## SrNbO3 in Pnma
CHGNet 0.3.0 (machine-learned potential) results
atomic volume: 13.5 A^3/atom
experiment: volume 13.07 Å³/atom (diffraction)